According to RPBE, YNiGe$_3$ (Cmmm, #65) has a volume of 19 Å³ per atom.
At the vdW-DF3-opt2 level, CoS2 (Pa-3) shows a volume of 14 Å³ per atom. Measurements on it find a volume of 14.16 Å³/atom (295 K, diffraction).
According to revTPSS, infinite-layer LaNiO$_2$ has a volume of 13 Å³ per atom.
According to r2SCAN, at 300 K with vibrations, rock-salt MgS (Fm-3m, #225) has a volume of 18 Å³ per atom. Experimentally, it has a volume of 17.61 Å³/atom (diffraction).
According to PBEsol, rock-salt CeS has a volume of 22 Å³ per atom. In experiments on CeS (Fm-3m), the volume is 24.11 Å³/atom (diffraction).
According to r2SCAN+D4, Cs$_2$Hg$_6$S$_7$ (P4$_2$nm, #102) has a volume of 28 Å³ per atom. As measured, it has a volume of 27.62 Å³/atom (215 K, diffraction).
At the revTPSS level, orthorhombic Cr$_3$C$_2$ shows a volume of 9 Å³ per atom. When it is measured, the volume is 8.98 Å³/atom (diffraction).
At the PBE0 level, cubic Tl$_2$O$_3$ shows a volume of 15 Å³ per atom. As measured, it has a volume of 14.65 Å³/atom (diffraction).
At the optB86b-vdW level, tetragonal LiLuF$_4$ shows a volume of 12 Å³ per atom.
According to r2SCANh, ZnIn2Te4 (I-4) has a volume of 34 Å³ per atom.
At the optB88-vdW level, YbVO$_4$ (I4$_1$/amd, #141) shows a volume of 13 Å³ per atom. As measured, it has a volume of 12.87 Å³/atom (diffraction).
According to HSE06, γ-Si3N4 (Fd-3m) has a volume of 8 Å³ per atom. When Si3N4 (P63/m) is measured, the volume is 10.39 Å³/atom (150 K, diffraction).